PET-MAD-S 1.6 (machine-learned potential) gives Ca2Ru2GaSi (space group No. 99) a maximum zone-centre phonon frequency ω_max of the modelled cell of 368.9 cm^-1. optB88-vdW gives ordered Zn0.5Cd0.5Se (space group No. 156) (1 + 1 superlattice) a calculated band gap of 0.65 eV. In the lab, Zn0.5Cd0.5Se (alloy, F-43m) shows a band gap of 2.1 eV (experimental value quoted from Adachi's 2009 compilation). HSE12s gives Cs2Ga2BrCl5 (space group No. 1) a calculated direct band gap of 4.873 eV. HSE06 gives LaAu2ZnAl2 (space group No. 164) (on the lattice of LaAu2ZnGa2) a calculated band gap of 0.00 eV. LDA predicts that magnesium boron nitride (Mg3BN3) (space group No. 123) has a mean atomic volume of 10.3 Å^3/atom. Experimentally, Mg3BN3 (P63/mmc) has a volume of 12.46 Å³/atom (diffraction). r2SCAN gives antimony phosphate (SbPO4) (space group No. 63) a lowest optical-branch frequency at the BZ center (negative for an imaginary mode) of -31.59 cm^-1, a relative permittivity εr (electronic contribution, averaged over directions) of 3.665 and a directionally averaged long-wavelength refractive index of 1.915. PBEsol gives CaLaAgCu (space group No. 216) a B0 of 54 GPa. DD-RSH-CAM predicts that h-BN (space group P63/mmc) (at 2 GPa) has a calculated direct band gap of 6.894 eV. When BN (hexagonal (h-BN), P63/mmc) is measured, the smallest direct gap is 6.45 eV (film, doped, 300 K, photocurrent excitation spectroscopy). SCAN+rVV10 predicts that Sn3Ge2CPb2 (space group No. 160) (remark: doubtful: it includes the strain energy of another functional's geometry) has a mixing energy relative to Sn3Ge3Pb2 and Sn3C3Pb2 in the R3m structure of 139.8 meV atom⁻¹. HISS gives Pt9Al2Ga (space group No. 164) a calculated band gap of 0.00 eV. LDA (VWN) predicts that TiMn2O6 (space group No. 162) (remark: not the ground state) has a calculated band gap of 0.64 eV. r2SCAN predicts that RhPt (space group No. 166) has a resistivity ρ at 300 K of 7.9 μΩ·cm.